Calculated properties

ScGaAl<sub>2</sub>N<sub>4</sub> (scandium gallium aluminum nitride) (Cmmm, no. 65) / TM / atomic volume: 9 Å³/atom
RbYIn<sub>2</sub>F<sub>6</sub> (rubidium yttrium indium fluoride) (R3, no. 146), under an applied pressure of 6 GPa / DFT-r2SCAN / atomic volume: 17 Å³/atom
Hf<sub>2</sub>Zr<sub>2</sub>VMoNi<sub>2</sub> (I4mm, no. 107) / DFT-PBEsol / atomic volume: 17 Å³/atom
ScSn intermetallic (Cmcm, no. 63) / DFT-HSE06 / atomic volume: 24 Å³/atom
Ti<sub>2</sub>W intermetallic (C2/m, no. 12) / DFT-HSE06 / atomic volume: 17 Å³/atom
SiC (P4<sub>2</sub>/mnm, no. 136) / B1WC / atomic volume: 11 Å³/atom; vs experiment: SiC (24-layer polytype, R3m): volume = 10.37 Å³/atom (diffraction)
BeH2 (I-42d), -2.4% uniaxial strain along [100] / DFT-PBEsol / atomic volume: 7 Å³/atom; vs experiment: unstrained BeH2 (Ibam): volume = 8.09 Å³/atom (diffraction)
SrLaZn<sub>2</sub>Ga<sub>2</sub> intermetallic (P-3m1, no. 164) / SevenNet-l3i5 (machine-learned potential) / atomic volume: 25 Å³/atom
Al4BAs3Bi2 (R3m) / DFT-PBEsol / atomic volume: 24 Å³/atom
MgZrCu<sub>4</sub> intermetallic (F-43m, no. 216) / DFT-PBEsol / atomic volume: 14 Å³/atom
WMo intermetallic (Fd-3m, no. 227) / AM05 / atomic volume: 15 Å³/atom
CrGe2 (P6222) / DFT-PBEsol / atomic volume: 13 Å³/atom
Cs<sub>2</sub>Ag<sub>2</sub>TiS<sub>4</sub> (cesium silver titanium sulfide) (C222, no. 21) / DFT-PBEsol / atomic volume: 27 Å³/atom; vs experiment: Cs2Ag2TiS4 (P42/mcm): volume = 27.35 Å³/atom (153 K, diffraction)
Ca<sub>2</sub>Ir intermetallic (Fm-3m, no. 225) / mBEEF / atomic volume: 28 Å³/atom
K<sub>3</sub>AgBr<sub>2</sub> (potassium silver bromide) (I4/mmm, no. 139) / MACE-MPA-0 (machine-learned potential) / atomic volume: 39 Å³/atom
HgZn<sub>3</sub>S<sub>3</sub>Te (P3m1, no. 156) / DFT-PBEsol / atomic volume: 23 Å³/atom